compound & space group & case & lab value & method & remark & result \\
\hline
Ag4Hg2Ge2PS7 & Cm, No. 8 & far pair & - & HSE06 hybrid DFT & - & calculated largest energy gap near the Fermi level 0.620 eV; calculated HOMO-LUMO gap 0.000 eV \\
YInAlN3 & P2_1, No. 4 & neutral Al vacancy, 36-atom cell & - & HSE06 hybrid DFT & - & calculated largest energy gap near the Fermi level 1.411 eV; calculated HOMO-LUMO gap 1.411 eV; total magnetization of the cell 3 Bohr magnetons; max. atomic spin moment ms 0.731 Bohr magnetons \\
NaBi2TaO6 & R3 & neutral Ta vacancy, 40-atom cell & - & HSE06 hybrid DFT & - & calculated largest energy gap near the Fermi level 2.126 eV; calculated HOMO-LUMO gap 0.000 eV; total magnetization of the cell 1 Bohr magnetons; max. atomic spin moment ms 0.067 Bohr magnetons \\
CsCuCdSe2 & C2/m, No. 12 & neutral Cu vacancy, 30-atom cell & - & DD-r2SCANH & doubtful: a hybrid seldom loses a moment, so this one has probably kept a false state from its start & calculated largest energy gap near the Fermi level 2.637 eV; calculated HOMO-LUMO gap 0.000 eV; total magnetization of the cell 0.000 Bohr magnetons; max. atomic spin moment ms 0.154 Bohr magnetons \\
In3AlAsSb3 & Pmm2, No. 25 & - & - & HSE06 hybrid DFT & - & calculated largest energy gap near the Fermi level 0.425 eV; calculated HOMO-LUMO gap 0.425 eV \\
Al2GeSe & I-42d, No. 122 & P substituting for Se, 1 in 10 & - & DFT (PBEsol) & - & calculated largest energy gap near the Fermi level 1.051 eV; calculated HOMO-LUMO gap 0.000 eV \\
RbNaMg2P2 & P4mm, No. 99 & - & - & DD-RSH-CAM & - & calculated largest energy gap near the Fermi level 2.205 eV; calculated HOMO-LUMO gap 2.205 eV \\
Mg2CdHg4Te7 & Cm, No. 8 & Se substituting for Te (site 5 of 7), 1 in 21 & - & HSE06 hybrid DFT & - & calculated largest energy gap near the Fermi level 0.491 eV; calculated HOMO-LUMO gap 0.491 eV \\
Ga2GeO5 & Pnnm, No. 58 & P substituting for O (site 2 of 4), 1 in 20 & - & HSE06 hybrid DFT & - & calculated largest energy gap near the Fermi level 2.143 eV; calculated HOMO-LUMO gap 2.143 eV; total magnetization of the cell 1 Bohr magnetons; max. atomic spin moment ms 0.424 Bohr magnetons \\
FeSeO3F & P2_1/c, No. 14 & S substituting for O (site 1 of 3), 1 in 24 & - & MS-PBEl & not the ground state & calculated largest energy gap near the Fermi level 0.963 eV; calculated HOMO-LUMO gap 0.963 eV \\
WCl3Br & Immm & - & - & HSE06+D3(BJ) & doubtful & calculated largest energy gap near the Fermi level 1.105 eV \\
Ga7As5Sb2 & Imm2, No. 44 & Se substituting for Sb, 1 in 4 & - & HSE06 hybrid DFT & - & calculated largest energy gap near the Fermi level 0.647 eV; calculated HOMO-LUMO gap 0.000 eV \\
ordered PbSe0.25Te0.75 & Cmmm, No. 65 & neutral Pb vacancy (next to 2 Se and 4 Te), 32-atom cell & - & DFT-LDA & - & calculated largest energy gap near the Fermi level 0.589 eV; calculated HOMO-LUMO gap 0.000 eV \\
β-GaSe & P6_3/mmc, No. 194 & - & band gap 2.0 eV & HSE06 hybrid DFT & - & calculated largest energy gap near the Fermi level 1.918 eV; calculated HOMO-LUMO gap 1.918 eV \\
Mg2HgZnSe4 & I-42m & Sb substituting for Mg, 1 in 8 & - & WC & - & calculated largest energy gap near the Fermi level 0.346 eV; calculated HOMO-LUMO gap 0.000 eV \\
In3Al3PAs5 & Pm, No. 6 & Si substituting for As (site 3 of 5), 1 in 10 & - & r2SCANh & doubtful & calculated largest energy gap near the Fermi level 1.031 eV; total magnetization of the cell 0.000 Bohr magnetons; max. atomic spin moment ms 0.000 Bohr magnetons \\